DFT results

We ran N12-SX on yttrium orthoniobate (YNbO<sub>4</sub>) (I4<sub>1</sub>/amd, #141) and found that its theoretical bandgap is 5.87 eV. As measured, YNbO4 (C2/c) has a band gap of 4.4 eV (transmittance). When Au<sub>3</sub>In<sub>3</sub>S<sub>3</sub>TeSe<sub>2</sub> (Cm, #8) is calculated with PBEsol+D3(BJ), the theoretical bandgap is 0.00 eV. When a Hf<sub>2</sub>B<sub>3</sub>(100) slab (Cmcm, #63) (3.4 Å thin film) is calculated with HSEsol, the theoretical bandgap is 0.00 eV. We ran BEEF-vdW on CdSnSb2 (I-42d) and found that its theoretical bandgap is 0.00 eV. When a Ta<sub>3</sub>W<sub>3</sub>Mo<sub>2</sub>(100) slab (Immm, #71) (8.0 Å thin film) is calculated with hybrid DFT (HSE06), the theoretical bandgap is 0.00 eV. When an Y<sub>3</sub>Cu<sub>2</sub>(110) slab (Cmmm, #65) (12.7 Å thin film) is calculated with DFT (r2SCAN), the theoretical bandgap is 0.00 eV. We ran DFT (PBEsol) on a MgHgZn<sub>2</sub>S<sub>4</sub>(11-20) slab (R3m, #160) (9.8 Å thin film) and found that its theoretical bandgap is 1.73 eV. We ran DFT (PBEsol) on SnBi2Sb (C2/m) and found that its theoretical bandgap is 0.00 eV. When the (010) surface of Sr4O3F2 (C2/m) (3.6 Å film) is calculated with hybrid DFT (HSE06), the theoretical bandgap is 3.06 eV. We ran hybrid DFT (HSE06) on a WNi<sub>2</sub>(10-10) slab (P6/mmm, #191) (14.0 Å thin film) and found that its theoretical bandgap is 0.00 eV. We ran DFT (PBEsol) on PbSn<sub>2</sub>ZnSe<sub>4</sub> (P2/m, #10) and found that its theoretical bandgap is 0.00 eV. We ran DFT (PBEsol) on the (010) surface of Sr2GaSbP (P21/m) (6.6 Å film) and found that its theoretical bandgap is 0.00 eV.